DFT results

r²SCAN+D3(BJ) run on Ta2Mo2SSe6I in Cm, monoclinic, middle dopant pair finished: binding energy E_b of the defect pair (negative for attraction) = 0.103 eV
HSE06+D3 run on ZrS3 in P2_1/m, monoclinic finished: lattice constant a = 5.124 Å, lattice parameter b = 3.620 Å, c = 9.160 Å, ρ_calc = 3.688 g/cc, mean nearest-neighbour distance = 2.321 Å, β (conventional cell) = 96.67 degrees; vs expt.: a = 5.12, b = 3.62, c = 8.98 Å (powder X-ray diffraction, on the paper's own axes), density = 3.66 g/cm³ (monoclinic, 298 K)
HISS run on Ti2Si in P63/mmc, (11-20) surface, 8.8 Å film finished: electron work function = 4.34 eV
MACE-MPA-0 (machine-learned potential) run on Y4NiRu3Ga in Cm, monoclinic finished: polycrystalline shear wave velocity = 2.290 km s⁻¹, θ_D from the mean sound velocity = 278.0 K
HSE06 run on (110)-oriented Co3CuAl2 surface in P4mm, tetragonal, 5.9 Å thick film finished: electronic DOS in a window of about ±0.2 eV centered on the Fermi energy = 0.209 states/eV per atom, spin polarisation near the Fermi level = 36.47 %, maximum local spin moment = 1.859 μ_B
r2SCAN run on Sc2In2GaN5 in C2/m, (100) surface, 13.8 Å film finished: electron work function = 5.27 eV
mBEEF run on Ba2CrNbO6 in Fm-3m, cubic (remark: not the ground state) finished: maximum local spin moment = 2.840 μ_B
SOGGA run on (11-20)-oriented Ca4N2ClI surface in R-3m, rhombohedral, 7.4 Å thick film (remark: doubtful: it includes the strain energy of another functional's geometry) finished: specific surface energy = 0.79 J m⁻²
r2SCAN run on (110)-oriented InSnI3 surface in C2/m, monoclinic, 8.6 Å thick film finished: EA = 3.40 eV
r2SCAN run on Pd3V2S8, phosphorus atom occupying a sulfur lattice site (P_S) (3-fold site) in a sheet, with 3.12% phosphorus (remark: doubtful) finished: E_vac − E_VBM = 6.07 eV
PBEsol run on InGaAlN3 in Imm2, orthorhombic (remark: doubtful) finished: mean high-frequency relative permittivity = 6.402, static refractive index n(0) averaged over directions = 2.530
r2SCAN run on W2Ir9Pd in P4/mmm, Ni substituting for Pd, 1 in 4 finished: lattice constant a = 3.868 Å, c = 11.54 Å, average distance from the dopant site to its 12 nearest neighbors = 2.728 Å, volume change per atom = -0.488 %